Simulation summary

crystal, symmetry, observed, functional, volume [A^3/atom]
Ga2NAs, P3m1, -, PET-OMat-S (machine-learned potential), 17.3
rock-salt BaTe, "Fm-3m, No. 225", volume = 42.62 Å³/atom (diffraction), PBE, 44.2
HfZrTiSiO8, I-4m2, -, MACE-MPA-0 (machine-learned potential), 11.9
MgSiN2, "P3m1, No. 156", -, PET-OMat-S+D3(BJ) (machine-learned potential), 10.8
ferroelectric LiTaO3, -, "volume = 10.57 Å³/atom (293 K, diffraction)", PBE, 10.9
3C-SiC, F-43m, volume = 10.35 Å³/atom (diffraction), PBEsol, 10.5
InAl3, Pmmm, -, PBE, 19.4
Cs2LiInCl6 (cesium lithium indium chloride), "R-3m, No. 166", volume = 28.02 Å³/atom (diffraction), PBEsol, 27.4
FeSe, P63/mmc, volume = 17.02 Å³/atom (diffraction), PBEsol, 14.6
LaAu3SiAl, P2/m, -, PET-OMAD-S (machine-learned potential), 19.0
Zn2GeSiN4, Pc, -, WC, 10.9
Rb2SnO2, P212121, volume = 24.10 Å³/atom (diffraction), r²SCAN+D3(BJ), 23.7
ScTaO4 (scandium tantalum oxide), "Cmc21, No. 36", -, LDA, 12.2
ordered PbTe0.5Se0.5, "P4/mmm, No. 123", -, PBE, 32.9
MgCd2Co3O6 (magnesium cadmium cobalt oxide), "Cm, No. 8", -, PBE, 13.4
ordered GaP0.4As0.6, "R3m, No. 160", -, PET-OMAD-S (machine-learned potential), 21.6